DFT results

formula, space group, system, functional, remark, result, observed
AgF, Fm-3m, using the NaF cell parameters, LDA, doubtful, electronic density of states near the Fermi level (within about 0.2 eV) 0.286 states/eV per atom, -
ordered Ga0.75Al0.25Sb0.75As0.25, Amm2, "ε_biax = +2.4% in the (001) plane, all other strains zero", LDA, -, energy difference ΔE with respect to the unstrained lattice 11.97 meV per atom; average of the two in-plane principal stresses (tension taken as positive) 2.800 GPa, -
Ru5NiGe3Si3, Imm2, uniaxially strained by +0.8% along [010], r2SCAN, -, maximum distance from Si to its first-shell neighbors 3.016 Å; mean transverse normal strain -0.292 %, -
Lu2AsPO8, I-4m2, +1.6% biaxial strain in the (100) plane, SevenNet-0+D3(BJ) (machine-learned potential), -, energy difference ΔE with respect to the unstrained lattice 6.594 meV per atom; average of the two in-plane principal stresses (tension taken as positive) 5.305 GPa, -
Y4CdAs4S, R3m, -, PET-OMat-S+D3(BJ) (machine-learned potential), -, formation enthalpy -0.89 eV atom⁻¹, -
Bi2ScAlO6, P-6m2, -, LDA, -, effective mass of electrons 0.29 m_e, -
ordered Ga0.8Al0.2As, I-4, -, PBE, -, formation enthalpy -0.37 eV atom⁻¹, -
Mo2Ru3, R-3m, -, PBE, -, formation enthalpy 0.14 eV atom⁻¹, -
TaMo5, P2/m, "+3% strain along the [010] axis, no transverse cell relaxation", SevenNet-l3i5 (machine-learned potential), -, energy difference ΔE with respect to the unstrained lattice 14.36 meV per atom; uniaxial normal stress (compression negative) 9.124 GPa, -
MoSSe, -, "sheet, +3% biaxial strain in its plane", HSE06@PBE, doubtful, E_vac − E_VBM 5.27 eV, -
SrHfMn2Ga10, Pmmm, -, PBEsol, doubtful: it includes the strain energy of another functional's geometry, formation enthalpy -0.22 eV atom⁻¹, -
zinc-blende InP, F-43m, uniaxially strained by -2% along [110], PBE, without LO-TO splitting, ω_max(Γ) 288 cm^-1, "unstrained InP (zinc blende, F-43m): highest zone-centre phonon = 305 cm⁻¹ (single crystal, 300 K, Raman scattering)"
rock-salt TiN, Fm-3m, +1.5% biaxial strain in the (001) plane, PET-OMAD-S (machine-learned potential), -, wavenumber of the lowest-lying optical phonon at the Brillouin zone centre (negative if imaginary) 492.9 cm^-1, -
NaMnAs, P4/nmm, under biaxial strain of -1.2% in the (110) plane, PBE, doubtful: the gap is so narrow that the bands may be inverted, effective mass of electrons 1.80 m_e, -
SrNi5, P6/mmm, -, r2SCAN+rVV10, -, electronic density of states near the Fermi level (within about 0.2 eV) 0.909 states/eV per atom; spin polarization near E_F -71.35 %; largest single-site spin moment (m_max) 0.571 μB, -
Si3H, -, "isolated sheet, under an in-plane biaxial strain of -1%", HSE06, -, calculated direct band gap 2.395 eV, -
LuNbO4, P21, -, PW91, doubtful, directionally averaged hole effective mass (harmonic mean) 2.142 m_e, -
NaNbO3, R3m, -, HSE06, -, calculated E_g 3.72 eV, "NaNbO3 (perovskite, Pbcm): band gap = 3.3 eV"
ordered WS1.5Se0.5, -, "isolated sheet, uniaxial Δa/a_0 = +1.5% at fixed transverse dimensions, with a the shortest lattice vector", PBEsol, -, calculated E_g 1.76 eV, -
PtHgIn, P3m1, "P3m1 ordering, 33% unlike pairs", optB88-vdW, -, mean atomic volume 23.2 Å^3/atom, -
KLiTe2, P63/mmc, at 1.5 GPa, r2SCAN, -, mean atomic volume 32.7 Å^3/atom, -
TiMoC, P3m1, "+1% uniaxial strain along [0001], other dimensions held", PBEsol, -, average distance from each atom to its closest neighbor 2.105 Å; d_min(Ti–first shell) 2.101 Å; maximum distance from Ti to its first-shell neighbors 2.101 Å, -
WTiO4, Cmmm, -, LDA, -, unit-cell parameter a 6.572 Å; cell length b 6.790 Å; unit-cell parameter c 2.815 Å; ρ_calc 7.816 g cm⁻³; average distance from each atom to its closest neighbor 1.953 Å; d_min(W–first shell) 1.940 Å, -
HfTaSi, Pnma, -, TPSS, -, electronic density of states near the Fermi level (within about 0.4 eV) 0.498 states/eV per atom, -
NbTiWSi6, P2, -, optB88-vdW, -, electronic density of states near the Fermi level (within about 0.2 eV) 0.358 states/eV per atom, -
MgCdZn2S4, P3m1, -0.75% biaxial strain in the (0001) plane, PBEsol, -, effective mass of electrons 0.18 m_e, -
BaMo2As2, I4/mmm, -, MACE-MPA-0 (machine-learned potential), -, mean atomic volume 22.2 Å^3/atom, -
cubic SrHfO3, Pm-3m, -, LDA, -, calculated direct band gap 3.809 eV, "SrHfO3 (Pnma): band gap = 6.1 eV (film, spectroscopic ellipsometry)"
ordered ZnTe0.75Se0.25, P-43m, -, PBEsol, -, C44 33.27 GPa, -
Ta2NbAsO10, Pm, -, r2SCAN, -, calculated E_g 0.45 eV, -
MoTiSi2, P-6m2, -, PBE, -, electronic density of states near the Fermi level (within about 0.2 eV) 0.472 states/eV per atom; mean Fermi speed 3.936 10⁵ m/s; Voigt–Reuss–Hill shear modulus 78.88 GPa; Young's modulus E in the Hill approximation 203.0 GPa; C11 207.9 GPa; C12 98.21 GPa, -
CdSnS2, R3m, "+1.5% strain along the [1-100] axis, no transverse cell relaxation", PBE+D3(BJ), doubtful, low-frequency dielectric constant 13.4, -